DFT results

When YLaSi2 (space group Amm2) is calculated with LDA, the cell volume per atom is 22.7 Å^3/atom.

When Mg3Hf2Ru (space group P4/mmm, no. 123) is calculated with r2SCAN, the (ρλ)_c is 22.57 10⁻¹⁶ Ω m².

When tetragonal CaWO4 is calculated with r2SCAN+D3(BJ), the average high-frequency dielectric constant is 3.605, the n_∞ (orientational average) is 1.899 and the refractive index difference n_e − n_o is 0.012. As measured, it has an electronic permittivity of 3.65 (scheelite, in the basal plane), a refractive index of 1.92 (at 430 nm) and a size of the birefringence of 0.016 (scheelite, at 589 nm, natural).

We ran PET-OMAD-S (machine-learned potential) on MgZnSe2 (space group P-4m2, no. 115) (4 + 4 superlattice) and found that its cell volume per atom is 24.2 Å^3/atom.

We ran r2SCAN on δ-Al3Ni2 (space group P-3m1, no. 164) (-2% uniaxial strain along [11-20]) and found that its density of states within about 0.2 eV of the Fermi energy is 0.234 states/eV per atom, its strain-induced change in total energy is 3.971 meV atom⁻¹ and its uniaxial tensile stress (negative in compression) is -4.743 GPa.

When Sc2InSe (space group R3m, no. 160) is calculated with MACE-MPA-0 (machine-learned potential), the cell volume per atom is 22.9 Å^3/atom.

We ran r2SCAN on Zr2Au3 (space group P4/nmm) and found that its length of lattice vector a is 3.564 angstrom, its c lattice constant is 15.13 angstrom, its density is 13.37 g/cm3 and its mean NN distance is 2.899 angstrom.

We ran PET-OMat-S (machine-learned potential) on Mn2FeOsSi8 (space group I4/mmm) and found that its cell volume per atom is 13.5 Å^3/atom.

When PdAuAgIn2 (space group P3m1, no. 156) is calculated with HISS, the cell volume per atom is 20.2 Å^3/atom.

When ZrGeO4 (space group Cmmm, no. 65) (-3% biaxial strain in the (001) plane) is calculated with GAM, the cell volume per atom is 11.1 Å^3/atom. As measured, unstrained ZrGeO4 (I41/a) has a volume of 10.41 Å³/atom (diffraction).

We ran r2SCAN+D3(BJ)-ATM on BaSrOsH6 (space group F-43m) and found that its average high-frequency dielectric constant is 4.109, its n_∞ (orientational average) is 2.027 and its refractive index difference n_e − n_o is 0.000.

We ran HSE12 on AuAlSiSe4 (space group I-4, no. 82) and found that its calculated electronic band gap is 2.58 eV.

We ran vdW-DF-cx on Sr3CaSb8 (space group Cm, no. 8) and found that its cell volume per atom is 30.6 Å^3/atom.

When BaCaBiBr (space group R-3m, no. 166) is calculated with r2SCAN, the cell volume per atom is 39.9 Å^3/atom.

We ran AM05 on delta-Pd2Al3 and found that its density of states within about 0.2 eV of the Fermi energy is 0.234 states/eV per atom.

When SrMn2P2 (space group P-3m1, no. 164) (on the lattice of CaMn2P2) is calculated with PBEsol, the lowest ω_opt(Γ) (< 0 if imaginary) is 163.1 cm⁻¹.